DFT results

According to HSE06, Al1 Ba2 O6 Pa1 (#225) has a calculated smallest valence-to-conduction band separation at the same k-point of 5.16 eV.
According to r²SCAN, Cs1 Sc10 Te12 (#11) has a surface energy γ of the lowest-energy face in its most stable termination of 0.19 J/m2.
At the r²SCAN, from the Fermi surface level, ScPtAl (P63/mmc) shows an average plasma frequency of 5.14 eV.
At the r²SCAN level, the (001) surface of CsIr4Al3Ge (P4/nmm) shows a surface energy σ of 0.0 J/m2.
According to r²SCAN, Ir1 Ru3 (#194) has a ΔHf of -0.1 eV/atom.
According to r²SCAN, Mg1 Na1 O4 Sb1 (#60) has a crystal density of 4.68 g/cm³ and a cohesive energy of 4.49 eV/atom.
At the r²SCAN level, AgCd2AlO4 (I-4) shows an incompressibility of 119 GPa.
At the DD-r²SCANH with spin-orbit coupling level, Ag1 La2 O2 P1 (#156) shows a calculated VBM–CBM gap of 0.6 eV.
In the lab, GeS2 (P21/c) shows a density of 2.89 g/cm³ (high-temperature form, single crystal, measured density). In the lab, GeS2 (phase not stated) shows a cohesive energy of 3.63 eV per atom (heats of formation). According to r²SCAN+rVV10, layered monoclinic GeS2 has a crystal density of 2.93 g/cm³, an energy relative to competing phases of 8 meV/atom and a cohesive energy of 3.80 eV/atom.
At the r²SCAN level, Fe2 Ni1 Pt1 (#139) shows a calculated VBM–CBM gap of 0.0 eV.
At the HSE06 level, La1 N3 W1 (#15) shows a magnetic moment per atom of 0.0 Bohr magnetons per atom.
According to r²SCAN, Bi2 N1 Ti2 (#164) has a magnetic moment per atom of 0.0 Bohr magnetons per atom.
When Cu3 Nb2 O8 (P-1) is measured, the band gap is 2.5 eV (film, 145 nm, 295 K, UV-vis absorption edge). According to HSE06, Cu3 Nb2 O8 (#2) has a calculated smallest valence-to-conduction band separation at the same k-point of 3.32 eV.
According to r²SCAN, Cd1 O14 Pb3 Ru4 (#5) has a magnetic moment per atom of 0.0 Bohr magnetons per atom.
As measured, SiO2 (phase not stated) has a mean surface energy of 0.307 J/m² (silica). According to r²SCAN, SiO2 (Pm-3m) (remark: with most of the surface rearranged) has an elongation of the crystal's equilibrium form of 1, a Wulff shape flatness of 1, a fraction of the Wulff shape covered by the predominant {hkl} family of 90 %, an area-averaged γ of the equilibrium crystal shape (ECS) of 0.69 J/m2, a ΔEf (5 nm particle) of -2.857 eV/atom and a particle sphericity from the Wulff construction of 0.86.
According to r²SCAN, the (100) surface of GeSi7 (P-43m) (remark: may be polar) has a surface energy σ of 1.4 J/m2.
At the r²SCAN+rVV10 level, Co1 Si1 Te1 (#14) shows a ΔHf of -0.2 eV/atom.
At the r²SCAN level, Ir1 Ni2 Pt2 (#194) (remark: the magnetic order is undecided) shows a magnetic moment per atom of 0.0 Bohr magnetons per atom.
At the HSE06 level, BiGa(BO3)2 (R-3) shows a cell volume per atom of 11 A^3/atom.
According to r²SCAN, Ni3 Sb4 Th3 (#220) has a cell volume per atom of 22 A^3/atom.
According to HSE06, Fe1 Nb1 O4 (#109) has a maximum local magnetic moment of 4.04 Bohr magnetons, a Js of 0.00 T and an energy of the lowest non-ferromagnetic order relative to the ferromagnetic state of -74 meV per magnetic atom.
According to r²SCAN+rVV10, Al15 In16 Mo1 Sb31 Te1 (#8) has a crystal density of 5.08 g/cm³, an energy relative to competing phases of 54 meV/atom, a cohesive energy of 3.20 eV/atom and a DOS at EF of 0.00 per eV per atom.
At the evGW0 from r²SCAN level, Na2Li8O5 (P4/nmm) shows a minimum vertical QP gap in eigenvalue-only self-consistent GW with fixed W (evGW0) of 7.52 eV.
At the r²SCAN+rVV10 level, Ga1 Mo3 Te3 (#176) shows a crystal density of 7.30 g/cm³ and a cohesive energy of 4.29 eV/atom.
According to r²SCAN+rVV10, CoTa2F12·2H2O (P-1) (remark: the magnetic order is undecided) has a maximum local magnetic moment of 2.60 Bohr magnetons, a Js of 0.15 T and an energy of the lowest non-ferromagnetic order relative to the ferromagnetic state of 0.0 meV per magnetic atom.
At the r²SCAN+rVV10 level, La3 Pb1 S8 Sb4 Se4 (#6) shows a cell volume per atom of 25 A^3/atom.
At the r²SCAN level, Ca20Si8O33(CO3)3 (P1) shows a cell volume per atom of 13 A^3/atom.
At the r²SCAN level, Pd7 Te1(111) surface (#225) (remark: on the Pd side of (111), next to Pd) shows a DFT-r2SCAN reaction barrier for H2S dissociation from the adsorbed molecular precursor of 0.07 eV, a r²SCAN co-adsorption energy of adjacent H2S fragments of -1.68 eV and a transition-state energy ETS for dissociative adsorption of H2S (r²SCAN) of -0.72 eV.
At the r²SCAN level, YTeCl (Pnma) shows a cell volume per atom of 31 A^3/atom.
According to r²SCAN, Gd2 O10 Th2 U1 (#12) has a magnetic moment per atom of 0.0 Bohr magnetons per atom.
At the r²SCAN+U level, MgV2O4 (I41/a) shows an incompressibility of 176 GPa.
According to r²SCAN, Ca4 O9 Ta2 (#165) has an incompressibility of 128 GPa.